Calculated properties

CdTe (P6422), -1% uniaxial strain along [0001] by DFT (PBEsol) (remark: doubtful: the gap is so narrow that the bands may be crossed or inverted) → computed Eg^dir 0.063 eV [expt.: unstrained CdTe (F-43m): band gap = 1.44 eV]
ordered Ga₀.₂₅Al₀.₇₅P₀.₅Sb₀.₅ (P4̄m2), (001) in-plane biaxial strain of +3% by DFT (PBE) → effective mass of electrons 0.14 mₑ
HgZnSSe (R3m), -1.2% uniaxial strain along [0001] by DFT (PBE) → mean atomic volume 25.0 Å³/atom
As1 Mg3 P1 (Cmme), uniaxial [001] strain of +1.2% by DFT (PBEsol) → lattice parameter a 8.444 Å, b 8.678 Å, unit cell dimension c 6.142 Å, mass density 2.639 g cm⁻³, average nearest-neighbor distance ⟨dNN⟩ 2.610 Å, minimum first-shell distance around Mg 2.588 Å